Experiment gives C (Fd-3m) a shear modulus of 536 GPa (diamond, Voigt average of single-crystal constants), a Young's modulus of 1200 GPa (diamond, 298 K), a Poisson's ratio of 0.068 (diamond, isotropic-solid value), a C11 of 1079 GPa (diamond, single crystal, 298 K, adiabatic) and a C12 of 125 GPa (diamond, 300 K). At the r2SCAN+D4 level, cubic diamond (C) shows a G_iso of 553 GPa, a polycrystalline Young's modulus E of 1181 GPa, a polycrystalline Poisson's ratio ν of 0.0675, an elastic tensor component C11 of 1120 GPa, an elastic tensor component C12 of 123 GPa and an elastic tensor component C13 of 123 GPa. When GaAsO4 (P3121) is measured, the C11 is 59.3 GPa (by Brillouin spectroscopy, on a single crystal) and the C12 is 21.1 GPa (single crystal, Brillouin spectroscopy). According to vdW-DF3-opt2, alpha-quartz-type GaAsO4 has a G_iso of 21.0 GPa, a polycrystalline Young's modulus E of 53.1 GPa, a polycrystalline Poisson's ratio ν of 0.261, an elastic tensor component C11 of 53.0 GPa, an elastic tensor component C12 of 22.4 GPa and an elastic tensor component C13 of 24.4 GPa. Experiment gives LiAlSi2O6 (C2/c) a shear modulus of 72 GPa (spodumene, single crystal, 298 K, isotropic aggregate value) and a Poisson's ratio of 0.26 (spodumene, isotropic Voigt-Reuss-Hill average from single-crystal elastic constants). Experiment gives LiAlSi2O6 (keatite type, P41212) a Young's modulus of 118 GPa (ceramic). According to rev-vdW-DF2, LiAlSi2O6 (C2/c) has a G_iso of 79.0 GPa, a polycrystalline Young's modulus E of 199 GPa, a polycrystalline Poisson's ratio ν of 0.260, an elastic tensor component C11 of 214 GPa, an elastic tensor component C12 of 91.3 GPa and an elastic tensor component C13 of 102 GPa. According to HSEsol, tetragonal CsPb2Br5 has a G_iso of 9.52 GPa, a polycrystalline Young's modulus E of 23.6 GPa, a polycrystalline Poisson's ratio ν of 0.239, an elastic tensor component C11 of 35.6 GPa, an elastic tensor component C12 of 19.4 GPa and an elastic tensor component C13 of 7.8 GPa. According to revPBE+D3, tetragonal Fe2As (P4/nmm, tetragonal) has a G_iso of 37.3 GPa, a polycrystalline Young's modulus E of 104 GPa, a polycrystalline Poisson's ratio ν of 0.397, an elastic tensor component C11 of 212 GPa, an elastic tensor component C12 of 123 GPa and an elastic tensor component C13 of 148 GPa. Measurements on TiN (Fm-3m) find a shear modulus of 173 GPa (Brillouin scattering), a Young's modulus of 440 GPa, a Poisson's ratio of 0.19 (polycrystal, 298 K), a C11 of 631 GPa (cubic) and a C12 of 165 GPa (cubic). At the LAK level, rock-salt TiN shows a G_iso of 196 GPa, a polycrystalline Young's modulus E of 479 GPa, a polycrystalline Poisson's ratio ν of 0.223, an elastic tensor component C11 of 602 GPa, an elastic tensor component C12 of 131 GPa and an elastic tensor component C13 of 131 GPa. According to LDA, hexagonal Ti2GaN (P63/mmc, hexagonal) has a G_iso of 122 GPa, a polycrystalline Young's modulus E of 300 GPa, a polycrystalline Poisson's ratio ν of 0.227, an elastic tensor component C11 of 339 GPa, an elastic tensor component C12 of 96.0 GPa and an elastic tensor component C13 of 116 GPa. According to PBE+D3, rhombohedral RbTi2(PO4)3 (R-3c, rhombohedral) has a G_iso of 57.1 GPa, a polycrystalline Young's modulus E of 147 GPa, a polycrystalline Poisson's ratio ν of 0.289, an elastic tensor component C11 of 162 GPa, an elastic tensor component C12 of 66.0 GPa and an elastic tensor component C13 of 101 GPa. At the LAK level, B2 TmCd shows a G_iso of 32.1 GPa, a polycrystalline Young's modulus E of 81.9 GPa, a polycrystalline Poisson's ratio ν of 0.276, an elastic tensor component C11 of 82.6 GPa, an elastic tensor component C12 of 50.1 GPa and an elastic tensor component C13 of 50.1 GPa. Experiment gives KMgF3 (Pm-3m) a shear modulus of 47 GPa (cubic perovskite), a Poisson's ratio of 0.234 (cubic perovskite, 298 K, Hill average of single-crystal elastic constants, ultrasonic pulse), a C11 of 138 GPa and a C12 of 44.1 GPa (298 K, ultrasonic pulse superposition). At the LDA level, perovskite KMgF3 (Pm-3m) shows a G_iso of 53.7 GPa, a polycrystalline Young's modulus E of 133 GPa, a polycrystalline Poisson's ratio ν of 0.242, an elastic tensor component C11 of 167 GPa, an elastic tensor component C12 of 45.8 GPa and an elastic tensor component C13 of 45.8 GPa. At the HSEsol level, orthorhombic Ca2CuO3 (Immm, orthorhombic) shows a G_iso of 74.6 GPa, a polycrystalline Young's modulus E of 188 GPa, a polycrystalline Poisson's ratio ν of 0.261, an elastic tensor component C11 of 201 GPa, an elastic tensor component C12 of 39.8 GPa and an elastic tensor component C13 of 49.2 GPa. According to r2SCANh, cyanospinel K2Hg(CN)4 has a G_iso of 2.86 GPa, a polycrystalline Young's modulus E of 8.12 GPa, a polycrystalline Poisson's ratio ν of 0.421, an elastic tensor component C11 of 22.6 GPa, an elastic tensor component C12 of 14.5 GPa and an elastic tensor component C13 of 14.5 GPa. Experimentally, Hf (P63/mmc) has a shear modulus of 56 GPa (293 K), a Young's modulus of 141 GPa (293 K), a Poisson's ratio of 0.26 (hcp), a C11 of 181 GPa (experimental value quoted from Landolt-Börnstein), a C12 of 77.2 GPa (α, hcp, single crystal, 298 K, adiabatic) and a C13 of 66 GPa (hexagonal, single crystal, 298 K). According to rev-vdW-DF2, hcp Hf (P63/mmc) has a G_iso of 55.0 GPa, a polycrystalline Young's modulus E of 142 GPa, a polycrystalline Poisson's ratio ν of 0.291, an elastic tensor component C11 of 187 GPa, an elastic tensor component C12 of 74.2 GPa and an elastic tensor component C13 of 74.0 GPa. Experimentally, EuF2 (Fm-3m) has a shear modulus of 30.79 GPa (fluorite, single crystal, 300 K, Hill average of single-crystal constants, ultrasonic pulse), a Poisson's ratio of 0.294 (fluorite, single crystal, 300 K, Hill average of single-crystal constants, ultrasonic pulse), a C11 of 121.6 GPa (fluorite, single crystal, 77 K, ultrasonic) and a C12 of 50.1 GPa (fluorite, single crystal, 77 K, ultrasonic). At the vdW-DF-cx level, cubic EuF2 shows a G_iso of 30.4 GPa, a polycrystalline Young's modulus E of 80.0 GPa, a polycrystalline Poisson's ratio ν of 0.316, an elastic tensor component C11 of 116 GPa, an elastic tensor component C12 of 50.6 GPa and an elastic tensor component C13 of 50.6 GPa. At the MS2 level, Na3Li(SO4)2·6H2O (R3c) shows a G_iso of 15.6 GPa, a polycrystalline Young's modulus E of 40.6 GPa, a polycrystalline Poisson's ratio ν of 0.297, an elastic tensor component C11 of 58.2 GPa, an elastic tensor component C12 of 23.0 GPa and an elastic tensor component C13 of 20.8 GPa. According to rev-vdW-DF2, monoclinic CaTiSiO5 (C2/c, monoclinic) has a G_iso of 68.7 GPa, a polycrystalline Young's modulus E of 175 GPa, a polycrystalline Poisson's ratio ν of 0.272, an elastic tensor component C11 of 198 GPa, an elastic tensor component C12 of 75.9 GPa and an elastic tensor component C13 of 61.0 GPa.